Formula  Symmetry  Theory  Result  observed
YSc5Pt6  Cmmm  r²SCAN  main component Vzz of the EFG tensor at Y -0.29 ×10²¹ V/m²; EFG asymmetry (Y) 0.85  -
Ni5Rh2Pd2  P-1  r²SCAN  main component Vzz of the EFG tensor at Rh 0.55 ×10²¹ V/m²; EFG asymmetry (Rh) 0.76; main component Vzz of the EFG tensor at Pd 0.68 ×10²¹ V/m²; EFG asymmetry (Pd) 0.37; Pd quadrupolar coupling constant CQ (absolute value) 10.9 MHz; highest Pd NQR frequency 3.18 MHz  -
Rb2CuP  Cmcm  r2SCAN+rVV10  main component Vzz of the EFG tensor at Rb -3.59 ×10²¹ V/m²; EFG asymmetry (Rb) 0.21; Rb quadrupolar coupling constant CQ (absolute value) 11.6 MHz; highest Rb NQR frequency 5.83 MHz; main component Vzz of the EFG tensor at Cu -10.4 ×10²¹ V/m²; EFG asymmetry (Cu) 0.04  -
Sn2Se2S  Cmc21  r2SCAN+rVV10  main component Vzz of the EFG tensor at S 5.29 ×10²¹ V/m²; EFG asymmetry (S) 0.38; S quadrupolar coupling constant CQ (absolute value) 8.88 MHz; highest S NQR frequency 4.55 MHz  -
Rb2KCaCl5  Immm  r2SCAN+rVV10  main component Vzz of the EFG tensor at Rb -3.58 ×10²¹ V/m²; EFG asymmetry (Rb) 0.12; Rb quadrupolar coupling constant CQ (absolute value) 11.6 MHz; highest Rb NQR frequency 5.80 MHz; main component Vzz of the EFG tensor at K -0.70 ×10²¹ V/m²; EFG asymmetry (K) 0.96  -
Ag2GaAl2  P-3m1  r²SCAN  main component Vzz of the EFG tensor at Ga -2.81 ×10²¹ V/m²; EFG asymmetry (Ga) 0.00; Ga quadrupolar coupling constant CQ (absolute value) 11.6 MHz; highest Ga NQR frequency 5.80 MHz; main component Vzz of the EFG tensor at Al -1.08 ×10²¹ V/m²; EFG asymmetry (Al) 0.00  -
TiIrO4  Cmmm  r²SCAN  main component Vzz of the EFG tensor at Ti 2.59 ×10²¹ V/m²; EFG asymmetry (Ti) 0.20; Ti quadrupolar coupling constant CQ (absolute value) 15.5 MHz; highest Ti NQR frequency 3.30 MHz  -
Sr2U3S8  C2/m  r2SCAN+rVV10  main component Vzz of the EFG tensor at Sr -2.48 ×10²¹ V/m²; EFG asymmetry (Sr) 0.48; Sr quadrupolar coupling constant CQ (absolute value) 18.3 MHz; highest Sr NQR frequency 2.99 MHz  -
Ca2Ir3O8  C2/m  r²SCAN  main component Vzz of the EFG tensor at Ca -1.52 ×10²¹ V/m²; EFG asymmetry (Ca) 0.17; Ca quadrupolar coupling constant CQ (absolute value) 1.49 MHz; highest Ca NQR frequency 0.319 MHz  -
ScZrAu2Ga2  P-6m2  r²SCAN  main component Vzz of the EFG tensor at Sc -2.30 ×10²¹ V/m²; EFG asymmetry (Sc) 0.00; Sc quadrupolar coupling constant CQ (absolute value) 12.2 MHz; highest Sc NQR frequency 2.62 MHz; main component Vzz of the EFG tensor at Zr -2.23 ×10²¹ V/m²; EFG asymmetry (Zr) 0.00  -
BaLa14Y  Amm2  r²SCAN  main component Vzz of the EFG tensor at Ba -4.24 ×10²¹ V/m²; EFG asymmetry (Ba) 0.11; Ba quadrupolar coupling constant CQ (absolute value) 24.2 MHz; highest Ba NQR frequency 12.1 MHz; main component Vzz of the EFG tensor at Y -2.44 ×10²¹ V/m²; EFG asymmetry (Y) 0.09  -
Sr4Bi2Sb  I-42d  r2SCAN+rVV10  main component Vzz of the EFG tensor at Sr -1.92 ×10²¹ V/m²; EFG asymmetry (Sr) 0.25; Sr quadrupolar coupling constant CQ (absolute value) 14.1 MHz; highest Sr NQR frequency 2.34 MHz; main component Vzz of the EFG tensor at Bi -14.2 ×10²¹ V/m²; EFG asymmetry (Bi) 0.46  -
Pd4Ga3  R-3  r²SCAN  main component Vzz of the EFG tensor at Ga 5.34 ×10²¹ V/m²; EFG asymmetry (Ga) 0.65; Ga quadrupolar coupling constant CQ (absolute value) 22.1 MHz; highest Ga NQR frequency 11.8 MHz  -
Sc4Pd3Ga16  P4/mmm  r²SCAN  main component Vzz of the EFG tensor at Sc 1.54 ×10²¹ V/m²; EFG asymmetry (Sc) 0.31; Sc quadrupolar coupling constant CQ (absolute value) 8.17 MHz; highest Sc NQR frequency 1.73 MHz  -
hexagonal WO3  P6/mmm  r²SCAN  main component Vzz of the EFG tensor at W -9.04 ×10²¹ V/m²; EFG asymmetry (W) 0.97  -
CaV2Ir2  I4/mmm  r²SCAN  main component Vzz of the EFG tensor at Ca 1.21 ×10²¹ V/m²; EFG asymmetry (Ca) 0.00; Ca quadrupolar coupling constant CQ (absolute value) 1.19 MHz; highest Ca NQR frequency 0.255 MHz; main component Vzz of the EFG tensor at V 2.92 ×10²¹ V/m²; EFG asymmetry (V) 0.00  -
RaCaSn  Pnma  r²SCAN  main component Vzz of the EFG tensor at Ra 16.4 ×10²¹ V/m²; EFG asymmetry (Ra) 0.33; main component Vzz of the EFG tensor at Ca -0.34 ×10²¹ V/m²; EFG asymmetry (Ca) 0.63; Ca quadrupolar coupling constant CQ (absolute value) 0.334 MHz; highest Ca NQR frequency 0.069 MHz  -
CaMg14Ti  Pm  r²SCAN  main component Vzz of the EFG tensor at Ca -1.10 ×10²¹ V/m²; EFG asymmetry (Ca) 0.93; Ca quadrupolar coupling constant CQ (absolute value) 1.09 MHz; highest Ca NQR frequency 0.212 MHz; main component Vzz of the EFG tensor at Ti -1.36 ×10²¹ V/m²; EFG asymmetry (Ti) 0.07  -
HfMnFe4  F-43m  r²SCAN  main component Vzz of the EFG tensor at Hf 0.00 ×10²¹ V/m²; main component Vzz of the EFG tensor at Mn 0.00 ×10²¹ V/m²; main component Vzz of the EFG tensor at Fe -3.79 ×10²¹ V/m²; EFG asymmetry (Fe) 0.00  -
CaLaNi2Al4  Amm2  r²SCAN  main component Vzz of the EFG tensor at Ca -3.08 ×10²¹ V/m²; EFG asymmetry (Ca) 0.76; Ca quadrupolar coupling constant CQ (absolute value) 3.04 MHz; highest Ca NQR frequency 0.611 MHz; main component Vzz of the EFG tensor at La 12.9 ×10²¹ V/m²; EFG asymmetry (La) 0.88  -
RbTlTeSe4  Cm  r2SCAN+rVV10  main component Vzz of the EFG tensor at Te -100 ×10²¹ V/m²; EFG asymmetry (Te) 0.03  -
BaSO4  P21/c  r²SCAN  main component Vzz of the EFG tensor at Ba 5.41 ×10²¹ V/m²; EFG asymmetry (Ba) 0.70; Ba quadrupolar coupling constant CQ (absolute value) 30.9 MHz; highest Ba NQR frequency 16.7 MHz; main component Vzz of the EFG tensor at S 0.71 ×10²¹ V/m²; EFG asymmetry (S) 0.37  BaSO4 (Pnma): field gradient asymmetry = 0.68 (for S, by solid-state NMR)
Sr3PdGa3Ge2  P-62m  r²SCAN  main component Vzz of the EFG tensor at Sr 2.94 ×10²¹ V/m²; EFG asymmetry (Sr) 0.20; Sr quadrupolar coupling constant CQ (absolute value) 21.7 MHz; highest Sr NQR frequency 3.60 MHz; main component Vzz of the EFG tensor at Pd -4.62 ×10²¹ V/m²; EFG asymmetry (Pd) 0.00  -
RbPuCl6  P-31c  r2SCAN+U  main component Vzz of the EFG tensor at Rb 0.61 ×10²¹ V/m²; EFG asymmetry (Rb) 0.00; Rb quadrupolar coupling constant CQ (absolute value) 1.98 MHz; highest Rb NQR frequency 0.989 MHz; main component Vzz of the EFG tensor at Cl 9.67 ×10²¹ V/m²; EFG asymmetry (Cl) 0.11  -